* alpha-tungsten diphosphide: PET-OMAD-S (machine-learned potential) shear modulus (VRH average) 105.2 GPa, Hill-averaged Young's modulus 266.0 GPa, Hill-averaged Poisson ratio 0.264, longitudinal wave speed cL in a polycrystal 5.908 km/s, speed of sound (shear waves, polycrystal) 3.347 km/s, Debye temperature from elastic constants 454.6 K; vs experiment: WP2 (orthorhombic Cmc2_1, Cmc21): Debye temperature = 564 K (single crystal, calorimetric, heat capacity)
* Ca2CdI6 in P-31m: rVV10 shear modulus (VRH average) 8.17 GPa, Hill-averaged Young's modulus 21.15 GPa, elastic constant C11 34.41 GPa, elastic constant C12 11.71 GPa, elastic constant C13 10.12 GPa, elastic constant C33 23.88 GPa